Simulation summary

1. CuAuSn, (001)-oriented film, approximately 13 Å in thickness, {001}-oriented with respect to the parent tetragonal axes: DFT (PBEsol) work function 4.59 eV
2. orthorhombic Li2CoCl4 [Cmmm], copper dopant on a cobalt site (Cu(Co)), 1/4 substitution: DFT (PBE) (remark: doubtful) substitution energy 0.30 eV
3. (100)-oriented orthorhombic ThFe2CSi surface [Cmcm], 7.7 Å slab: DFT (PBEsol) surface energy 2.53 J/m2
4. (10-10)-oriented wurtzite ZnSe surface, 3.5 Å slab: DFT (PBE) (remark: doubtful: it includes the strain energy of another functional's geometry) surface energy 0.29 J/m2; vs observed: ZnSe (F-43m): surface energy = 0.6 J/m² ((110) face, fracture energy, fracture experiments)
5. Nb3MoCN2 [I4mm], neutral N-on-C antisite, 35-atom cell, from the pure elements: LAK (remark: doubtful: it includes the strain energy of another functional's geometry) formation energy -1.35 eV
6. monoclinic HfTi5N6 [C2/m], neutral vacancy on the titanium sublattice (V(Ti)) (site 2 of 3), 24 atoms/cell: DFT (r2SCAN) density of states within about 0.4 eV of the Fermi level 0.336 states/eV per atom
7. cubic Cs2NaAlCl6 [Fm-3m], neutral vacancy on the cesium sublattice (V(Cs)), 30 atoms/cell: DFT (r2SCAN) (remark: doubtful: the moment doesn't fit the electron count, so bands are partly filled on this k-mesh) net spin moment of the cell 0.801 μB, largest spin moment on one atom 0.093 μB
8. zinc-blende CdS [F-43m], (110) surface, 4.1 Å film: WC surface energy 0.41 J/m2
9. orthorhombic TaNb4N5 [Amm2]: DFT (PBEsol) density of states within about 0.4 eV of the Fermi level 0.118 states/eV per atom
10. rhombohedral GeBi2SeTe3 [R3m]: hybrid DFT (HSE06) (remark: doubtful: the step to a band edge, which was taken from another method's bands, may not hold here) calculated band gap 0.41 eV
11. (010)-oriented orthorhombic Zn5S2SeTe2 surface [Imm2], 6.2 Å slab: DFT (PBE) electron affinity 3.75 eV
12. (001)-oriented ζ-Fe2N surface, 9.5 Å slab: DFT (PBEsol) net magnetic moment 1.17 μB/atom
13. delta-CsPbI3: HSE06@PBE calculated band gap 3.13 eV
14. (010)-oriented monoclinic Ge3SSeTe surface [Cm], 4.0 Å slab: DFT-LDA electron affinity 4.15 eV
15. (001)-oriented monoclinic GeSiO4 surface [P2_1], 21.1 Å slab: HSE06@PBE calculated band gap 4.57 eV
16. monoclinic VWSi4 [C2/m]: DFT (PBE) shortest distance between two atoms 2.570 Å
17. (001)-oriented monoclinic NaBiO2 surface [C2/c], 9.6 Å slab: revPBE ionization energy 4.19 eV
18. β-Si3N4 [P6_3/m], sulfur dopant on a nitrogen site (S(N)) (site 1 of 2), 1/24 substitution: DFT-LDA (remark: doubtful: it includes the strain energy of another functional's geometry) substitution energy 5.86 eV
19. monoclinic AlInGa4P4As2 [Cm]: PET-MAD-S 1.6 (machine-learned potential) shear modulus (Hill average) 42.71 GPa, Young's modulus (Hill average) 106.8 GPa, highest zone-centre vibration of the computed cell 400.0 cm⁻¹, energy of mixing from InGa2P2As and AlGa2P2As in the Imm2 structure 3.622 meV/atom
20. (110)-oriented tetragonal NbTaC2 surface [P4/mmm], 11.1 Å slab: revPBE density of states within about 0.2 eV of the Fermi level 0.349 states/eV per atom
21. monoclinic Cd2ZnCuGe2O8 [Pm]: MACE-MPA-0 (machine-learned potential) volume 11.5 Å³/atom
22. monoclinic TaWSi4 [C2/m]: DFT (PBE) lattice constant a 8.665 Å, lattice constant b 3.260 Å, lattice constant c 6.525 Å, density 9.274 g/cm³, mean distance to the nearest neighbour 2.652 Å, β of the conventional cell 112.0 °
23. (010)-oriented orthorhombic AgCuS surface [Cmcm], 6.7 Å slab: vdW-DF-cx ionization energy 5.16 eV
24. trigonal WMo3S6Se2 [P3m1], neutral vacancy on the molybdenum sublattice (V(Mo)) (site 3 of 3), 36-atom supercell, referenced to the pure elements: DFT (r2SCAN) (remark: doubtful: it includes the strain energy of another functional's geometry) formation energy 5.87 eV
25. (001)-oriented cubic CuSe2 surface, 6.1 Å slab: DFT (PBE) density of states within about 0.2 eV of the Fermi level 0.851 states/eV per atom
26. cubic Sn4As3P [Pm-3m]: SevenNet-0 (machine-learned potential) bulk modulus 46 GPa
27. RuO2 [P42/mnm], (001) surface, 7.7 Å film: PET-OMat-S (machine-learned potential) surface energy 1.83 J/m2
28. cubic HfO2 [Fm-3m]: DFT (PBE) volume 10.9 Å³/atom; vs observed: volume = 11.15 Å³/atom (diffraction)
29. MoAs2 [C2/m], (100) surface, 4.0 Å film: DFT (PBEsol) work function 4.54 eV
30. trigonal Ti3Co3GeSi2 [P31m]: DFT (r2SCAN) lattice constant a 5.999 Å, lattice constant c 3.757 Å
31. trigonal TaNbC [P3m1]: DFT (PBEsol) density of states within about 0.2 eV of the Fermi level 0.300 states/eV per atom, mean Fermi velocity 3.440 10⁵ m/s
32. trigonal SnSi2 [P3m1], antimony dopant on a tin site (Sb(Sn)) (site 1 of 4), 1/12 substitution: DFT (r2SCAN) lattice constant a 4.101 Å, lattice constant c 20.34 Å, mean distance from the doped site to its 4 nearest neighbours 2.601 Å, change in volume per atom 0.052 %